Calculated properties

When Cu2SSe (P3m1) (+1% biaxial strain in the (0001) plane) is calculated with PBEsol, the mean atomic volume is 18.1 Å³/atom.
When β-InSe (-1.5% biaxial strain in the (0001) plane) is calculated with LDA, the mean atomic volume is 27.5 Å³/atom.
We ran PBE on HfTaCN (P3m1) and found that its mean atomic volume is 11.5 Å³/atom.
We ran r2SCAN on WAl$_{5}$ (P6$_{3}$22) and found that its mean atomic volume is 15.1 Å³/atom.
When Pt is calculated with GFN1-xTB (tight binding), the mean atomic volume is 17.3 Å³/atom. When it is measured, the volume is 15.09 Å³/atom (diffraction).
When ordered RuSi$_{0.25}$Ge$_{0.75}$ (R3) is calculated with SevenNet-l3i5 (machine-learned potential), the mean atomic volume is 14.4 Å³/atom.
When BaHfZn$_{2}$ (P4/mmm) (+2% uniaxial strain along [110]) is calculated with r2SCAN, the mean atomic volume is 23.8 Å³/atom.
When CuAl$_{2}$ (Cmcm) is calculated with PBEsol, the mean atomic volume is 14.3 Å³/atom. In experiments on CuAl2 (I4/mcm), the volume is 14.96 Å³/atom (diffraction).